Computed values

compound & space group & experiment & method & remark & result \\
\hline
CuCrTeO6 & P42nm & - & r2SCAN+U & - & maximum local magnetic moment 2.25 Bohr magnetons; saturation magnetic polarisation J$_{s}$ 0.13 T; absolute DOS spin polarization at E$_{F}$ 100 %; energetic preference for ferromagnetism over the lowest-lying alternative ordering -72 meV per magnetic atom \\
V$_{5}$CuO$_{12}$ & #5 & - & DFT-HSE06 & the magnetic order is undecided & maximum local magnetic moment 1.51 Bohr magnetons; saturation magnetic polarisation J$_{s}$ 0.00 T; energetic preference for ferromagnetism over the lowest-lying alternative ordering -1 meV per magnetic atom \\
Ti$_{3}$FeRbO$_{8}$ & #8 & - & r2SCAN+U & - & maximum local magnetic moment 3.97 Bohr magnetons; saturation magnetic polarisation J$_{s}$ 0.00 T; energetic preference for ferromagnetism over the lowest-lying alternative ordering -3 meV per magnetic atom \\
NbMoO4 & Cmmm & - & DFT-HSE06 & - & maximum local magnetic moment 1.60 Bohr magnetons; saturation magnetic polarisation J$_{s}$ 0.00 T \\
monoclinic Cr$_{3}$Te$_{4}$ & - & ordered moment 2.68 μB (monoclinic, single crystal, for Cr, 3 K, field-dependent magnetization M(H)), saturation moment per atom 0.986 μB (monoclinic) & DFT-r2SCAN & - & maximum local magnetic moment 3.57 Bohr magnetons; saturation magnetic polarisation J$_{s}$ 0.66 T; absolute DOS spin polarization at E$_{F}$ 99 %; energetic preference for ferromagnetism over the lowest-lying alternative ordering 30 meV per magnetic atom \\
GaMn & #166 & GaMn (L1_0, P4/mmm): saturation magnetisation 0.78 T & DFT-r2SCAN & - & maximum local magnetic moment 3.48 Bohr magnetons; saturation magnetic polarisation J$_{s}$ 0.00 T; absolute DOS spin polarization at E$_{F}$ 0.00 %; energetic preference for ferromagnetism over the lowest-lying alternative ordering -62 meV per magnetic atom \\
Mo$_{2}$LiO$_{4}$ & #74 & - & r2SCAN+U+rVV10 & - & maximum local magnetic moment 1.66 Bohr magnetons; saturation magnetic polarisation J$_{s}$ 0.00 T; energetic preference for ferromagnetism over the lowest-lying alternative ordering -116 meV per magnetic atom \\
AlFe$_{2}$AgTe$_{4}$ & #121 & - & r2SCAN+rVV10 & - & maximum local magnetic moment 3.28 Bohr magnetons; saturation magnetic polarisation J$_{s}$ 0.00 T; energetic preference for ferromagnetism over the lowest-lying alternative ordering -125 meV per magnetic atom \\
hexagonal Mn$_{3}$Ge & - & ordered moment 2.2 μB (hexagonal, breathing kagome, for Mn, 10 K, polarized neutron diffraction); Mn3Ge (D0_22, I4/mmm): saturation magnetisation 0.09 T (298 K) & DFT-r2SCAN & - & maximum local magnetic moment 3.67 Bohr magnetons; saturation magnetic polarisation J$_{s}$ 0.56 T; absolute DOS spin polarization at E$_{F}$ 27 %; energetic preference for ferromagnetism over the lowest-lying alternative ordering -88 meV per magnetic atom \\
alpha-MnMoO4 & C2/m & - & r2SCANh & - & maximum local magnetic moment 4.15 Bohr magnetons; saturation magnetic polarisation J$_{s}$ 0.00 T; energetic preference for ferromagnetism over the lowest-lying alternative ordering -8 meV per magnetic atom \\
SnFe & #123 & SnFe (hexagonal, P6/mmm): ordered moment 1.5 μB (for Fe, neutron diffraction) & DFT-r2SCAN & - & maximum local magnetic moment 2.37 Bohr magnetons; saturation magnetic polarisation J$_{s}$ 0.00 T; absolute DOS spin polarization at E$_{F}$ 0.00 %; energetic preference for ferromagnetism over the lowest-lying alternative ordering -89 meV per magnetic atom \\
CoLa$_{8}$BaSi$_{6}$O$_{26}$ & #143 & - & DFT-r2SCAN & the magnetic order is undecided & maximum local magnetic moment 2.64 Bohr magnetons; saturation magnetic polarisation J$_{s}$ 0.06 T; energetic preference for ferromagnetism over the lowest-lying alternative ordering 0.0 meV per magnetic atom \\